Simulation summary

formula; space group; case; method; remark; result; measured
monoclinic Ba2TiO4; -; -; SCAN0; -; "calculated max. energy gap near E_F 6.835 eV; calculated energy of the lowest unoccupied state relative to the highest occupied state 6.835 eV"; -
MoSSe; #156; I-on-Se substitution (site 3 of 3), 1 in 12; HSE06+D3(BJ); -; "calculated max. energy gap near E_F 0.740 eV; calculated energy of the lowest unoccupied state relative to the highest occupied state 0.000 eV"; MoSSe (Janus 1H monolayer, P3m1): optical gap 1.75 eV (monolayer, 77 K, photoluminescence)
Ga4As3Sb; #121; neutral vacancy on the As sublattice (site 1 of 2), 32-atom cell; hybrid DFT (HSE06); -; "calculated max. energy gap near E_F 0.232 eV; calculated energy of the lowest unoccupied state relative to the highest occupied state 0.000 eV"; GaAs0.75Sb0.25 (alloy, F-43m): band gap 1.08 eV (film, 300 K, photoemission)
Mg2Pb2Se3Te; #1; neutral antisite Mg on the Pb sublattice (next to 5 Se and 1 Te), 32-atom cell; DFT (PBEsol); -; "calculated max. energy gap near E_F 1.104 eV; calculated energy of the lowest unoccupied state relative to the highest occupied state 1.104 eV"; -
reidite (ZrSiO4); -; Sb-on-Si substitution, 1 in 8; WC; -; "calculated max. energy gap near E_F 2.279 eV; calculated energy of the lowest unoccupied state relative to the highest occupied state 0.057 eV"; undoped ZrSiO4 (I41/amd): band gap 7.1 eV (estimate from synchrotron-excited luminescence spectra)
Sc5AlN6; P-3m1; Hf substituting for Sc (site 3 of 3), 1 in 20; hybrid DFT (HSE06); -; "calculated max. energy gap near E_F 0.855 eV; calculated energy of the lowest unoccupied state relative to the highest occupied state 0.000 eV"; -
CsYCdBr6 (cesium yttrium cadmium bromide); #149; neutral Br self-interstitial, 27-atom cell; DSH; doubtful; calculated max. energy gap near E_F 3.877 eV; -
AgAlSiTe4; #82; -; PBEsol0; -; "calculated max. energy gap near E_F 2.524 eV; calculated energy of the lowest unoccupied state relative to the highest occupied state 2.524 eV"; -
Ag3TaSSe3; #160; -; hybrid DFT (HSE06); -; "calculated max. energy gap near E_F 2.433 eV; calculated energy of the lowest unoccupied state relative to the highest occupied state 2.433 eV"; -
Cs2TaSBr5; #107; I-on-Br substitution (site 2 of 2), 1 in 20; CAM-B3LYP; -; "calculated max. energy gap near E_F 5.585 eV; calculated energy of the lowest unoccupied state relative to the highest occupied state 5.585 eV"; -
La4LuScO9 (lanthanum lutetium scandium oxide); #8; S-on-O substitution (site 7 of 9), 1 in 18; hybrid DFT (HSE06); -; "calculated max. energy gap near E_F 4.618 eV; calculated energy of the lowest unoccupied state relative to the highest occupied state 4.618 eV"; -
SnSb2Te4; R-3m; -; r2SCANh; -; "calculated max. energy gap near E_F 0.675 eV; calculated energy of the lowest unoccupied state relative to the highest occupied state 0.675 eV"; -
HfTiO4; P-421m; N substituting for O (next to 2 Hf and 1 Ti), 1 in 16; DFT (PBEsol); -; "calculated max. energy gap near E_F 1.930 eV; calculated energy of the lowest unoccupied state relative to the highest occupied state 0.364 eV"; HfTiO4 (orthorhombic, Pbcn): optical gap 3.42 eV (film, as deposited, indirect allowed transition, XPS Hf:Ti 0.48:0.52, optical absorption)
Cd2GeSe4; #121; -; DD-RSH-CAM; -; "calculated max. energy gap near E_F 2.775 eV; calculated energy of the lowest unoccupied state relative to the highest occupied state 2.775 eV"; -
Bi2SO6; #15; Te-on-S substitution, 1 in 4; hybrid DFT (HSE06); -; "calculated max. energy gap near E_F 3.246 eV; calculated energy of the lowest unoccupied state relative to the highest occupied state 3.246 eV"; -
Cu3NbS3Se; #160; -; DD-PBE0; -; "calculated max. energy gap near E_F 2.579 eV; calculated energy of the lowest unoccupied state relative to the highest occupied state 2.579 eV"; -
NaMoTl2F6 (sodium molybdenum thallium fluoride); #225; -; PBEsol0; -; "calculated max. energy gap near E_F 3.351 eV; calculated energy of the lowest unoccupied state relative to the highest occupied state 3.351 eV; largest on-site spin moment 1.959 μ_B"; -
rutile GeO2; #136; -; SCAN+rVV10; -; "calculated max. energy gap near E_F 2.333 eV; calculated energy of the lowest unoccupied state relative to the highest occupied state 2.333 eV"; band gap 4.68 eV (rutile)
Cs2Hg3I8 (cesium mercury iodide); #1; Tl-on-Cs substitution, 1 in 4; DFT (r2SCAN); -; "calculated max. energy gap near E_F 2.149 eV; calculated energy of the lowest unoccupied state relative to the highest occupied state 2.149 eV"; -
alpha-quartz SiO2; P3221; Se substituting for O, 1 in 18; revPBE0; -; "calculated max. energy gap near E_F 6.446 eV; calculated energy of the lowest unoccupied state relative to the highest occupied state 6.446 eV"; undoped SiO2 (hexagonal, P3121): band gap 8.9 eV (direct)
Cd4Hg2Se5Te; #8; neutral vacancy on the Se sublattice (site 3 of 5), 36-atom cell; GW (G0W0@r2SCAN); -; "calculated max. energy gap near E_F 0.948 eV; calculated energy of the lowest unoccupied state relative to the highest occupied state 0.948 eV"; -
AlBrI2; #8; -; DD-r2SCANH; -; "calculated max. energy gap near E_F 4.582 eV; calculated energy of the lowest unoccupied state relative to the highest occupied state 4.582 eV"; -
double perovskite La2CoPtO6; -; neutral vacancy on the La sublattice, 40-atom cell; DFT (PBEsol); -; "calculated max. energy gap near E_F 0.225 eV; calculated energy of the lowest unoccupied state relative to the highest occupied state 0.000 eV"; -
CrPO4F; #15; -; hybrid DFT (HSE06); doubtful; calculated max. energy gap near E_F 1.306 eV; -
PdPbF6 (palladium lead fluoride); #148; Cl-on-F substitution, 1 in 24; RS-DDH; -; "calculated max. energy gap near E_F 3.829 eV; calculated energy of the lowest unoccupied state relative to the highest occupied state 3.829 eV"; -
kawazulite (Bi2Te2Se); -; I-on-Te substitution, 1 in 14; HSE06+D3(BJ); -; "calculated max. energy gap near E_F 0.439 eV; calculated energy of the lowest unoccupied state relative to the highest occupied state 0.000 eV"; Bi2Te2Se (R-3m): band gap 0.3 eV (n-type)
MgPt3O6 (magnesium platinum oxide); #65; Li-on-Mg substitution, 1 in 4; hybrid DFT (HSE06); -; "calculated max. energy gap near E_F 1.614 eV; calculated energy of the lowest unoccupied state relative to the highest occupied state 0.000 eV"; -
AgIn2PSe2; #119; S-on-Se substitution, 1 in 10; hybrid DFT (HSE06); -; "calculated max. energy gap near E_F 0.870 eV; calculated energy of the lowest unoccupied state relative to the highest occupied state 0.870 eV"; -
MgCd7SSe7; #156; Zn-on-Cd substitution (site 6 of 7), 1 in 21; hybrid DFT (HSE06); -; "calculated max. energy gap near E_F 1.736 eV; calculated energy of the lowest unoccupied state relative to the highest occupied state 1.736 eV"; -
monoclinic ZnP2; -; -; r2SCAN+SOC; -; "calculated max. energy gap near E_F 0.966 eV; calculated energy of the lowest unoccupied state relative to the highest occupied state 0.966 eV"; band gap 1.6 eV (black modification (type 2), single crystal, 2 K, from D exciton series, E perpendicular to c)
Cs2PdHgCl6 (cesium palladium mercury chloride); #139; -; DFT (r2SCAN); -; "calculated max. energy gap near E_F 1.328 eV; calculated energy of the lowest unoccupied state relative to the highest occupied state 1.328 eV"; -
orthorhombic BaSi2; -; Cl-on-Si substitution (site 1 of 3), 3.12% Cl; hybrid DFT (HSE06); -; "calculated max. energy gap near E_F 0.740 eV; calculated energy of the lowest unoccupied state relative to the highest occupied state 0.740 eV; total magnetization of the cell 1 μ_B; largest on-site spin moment 0.118 μ_B"; undoped BaSi2 (orthorhombic BaSi2 type, Pnma): band gap 1.3 eV (300 K, indirect)